Calculated properties

| compound | symmetry | system | theory | remark | result | experimental value |
|---|---|---|---|---|---|---|
| LiGaS₂ | P4̄m2 | using the LiInS₂ cell parameters | hybrid DFT (HSE06) | - | calculated minimum direct band gap 2.646 eV | LiGaS2 (Pna21): optical gap = 4.02 eV (at 80 K, from a Tauc plot of absorption, on a single crystal) |
| K2LiInBr2Cl4 | P1 | - | PBEsol+D3(BJ) | doubtful: it includes the strain energy of another functional's geometry | E_form -1.67 eV per atom | - |
| Nb₄TeSe | Imma | - | HSE06+D3(BJ) | - | E_form -0.52 eV per atom | - |
| hexagonal diamond Si | P6₃/mmc | (101̄0) biaxial strain, ε = -3% | DFT (r2SCAN) | - | mean atomic volume 19.2 A^3/atom | unstrained Si (Fd-3m): volume = 20.02 Å³/atom (298 K, diffraction) |
| WMo₃Se₈ | P6̄m2 | +0.75% [112̄0] uniaxial strain | rVV10 | - | elastic strain energy 0.559 meV/atom; uniaxial stress σ (positive in tension) 1.108 GPa | - |
| InS | Pnnm | -0.5% biaxial strain in the (100) plane | N12 | - | calculated minimum direct band gap 1.936 eV | unstrained InS (Pnnm): smallest direct gap = 2.44 eV (single crystal, 300 K, optical measurements) |
| Al₂BP₃ | I4̄m2 | - | B3LYP | - | calculated band gap Eg 2.37 eV | - |
| D022 TaPd₃ | - | - | DFT (r2SCAN) | - | mean atomic volume 15.2 A^3/atom | volume = 15.01 Å³/atom (diffraction) |
| CaO4Br2 | Ccce | - | rVV10 | - | calculated minimum direct band gap 1.531 eV | - |
| stannite Cu₂ZnGeS₄ | - | - | hybrid DFT (HSE06) | - | calculated minimum direct band gap 1.703 eV | band gap = 2.25 eV (stannite, 300 K, direct) |
| SrMg₂Rh | R3m | - | DFT-PBEsol | - | density of states N(E) averaged over approximately EF ± 0.2 eV 0.482 states/eV per atom; mean magnitude of the group velocity on the Fermi surface 5.147 10⁵ m/s; Voigt–Reuss–Hill shear modulus 16.77 GPa; polycrystalline Young's modulus (Hill) 44.11 GPa; elastic stiffness constant C11 74.75 GPa; elastic stiffness constant C12 42.48 GPa | - |
| LiCaCO3F | P-6m2 | - | SevenNet-0 (machine-learned potential) | - | frequency of the lowest Γ-point optical mode (negative values denote imaginary frequencies) -312.9 cm^-1 | - |
| VAl | P21/m | on the lattice of NbAl | DFT (r2SCAN) | - | average nearest-neighbor distance ⟨dNN⟩ 2.631 Å; average V-site bond length (12 nearest neighbors) 2.875 Å | - |
| TaSbO₅ | P4/n | - | DFT-PBEsol | - | elastic stiffness constant C33 212.9 GPa; elastic stiffness constant C44 41.27 GPa; highest zone-center phonon frequency of the computed cell 883.7 cm^-1; Poisson's ratio from the Hill-averaged bulk and shear moduli 0.215; polycrystalline P-wave velocity 4.210 km/s; aggregate shear-wave velocity VS 2.538 km/s | - |
| CsK₃H₄ | I4/mmm | - | DFT (LDA) | without LO-TO splitting | highest phonon wavenumber at q = 0 (without LO–TO splitting) 772 cm^-1 | - |
| Cs₂K₂TiTe₄ | C222 | - | hybrid DFT (HSE06) | doubtful | electron effective mass 5.38 mₑ | - |
| Sc₂SbBi | P6₃/mmc | at a pressure of 1.5 GPa | DFT-PBEsol | - | frequency of the lowest Γ-point optical mode (negative values denote imaginary frequencies) 59.97 cm^-1 | - |
| Mg₂ZnC₃N₆ | C2/m | at a pressure of 16 GPa | DFT (r2SCAN) | - | frequency of the lowest Γ-point optical mode (negative values denote imaginary frequencies) 157.1 cm^-1; orientationally averaged electronic relative permittivity εr,∞ 3.845; polarization-averaged long-wavelength refractive index 1.961 | - |
| Cu₃TaS₃Te | R3m | - | DFT (r2SCAN) | - | calculated band gap Eg 1.76 eV | - |
| In₂AlP₂Bi | P3̄m1 | - | MS0 | - | mean atomic volume 22.1 A^3/atom | - |
| GaVO4 | P2/c | - | MACE-MPA-0 (machine-learned potential) | - | frequency of the lowest Γ-point optical mode (negative values denote imaginary frequencies) 102.7 cm^-1 | - |
| MgHfN₂ | R3̄m | - | DFT (r2SCAN) | - | frequency of the lowest Γ-point optical mode (negative values denote imaginary frequencies) 156.5 cm^-1; average lattice thermal conductivity at 300 K 19.29 W/(m K); lattice thermal conductivity κ⊥ (normal to c) at 300 K 22.36 W/(m K); lattice thermal conductivity in the c direction at 300 K 13.17 W/(m K); average lattice thermal conductivity of the isotopically pure crystal at 300 K 19.62 W/(m K) | - |
| Cu₂OSe | I4̄2d | - | DFT (r2SCAN) | - | calculated band gap Eg 0.00 eV | - |
| Sn₂Te₅ | C2/m | - | r2SCANh | - | calculated band gap Eg 1.07 eV | - |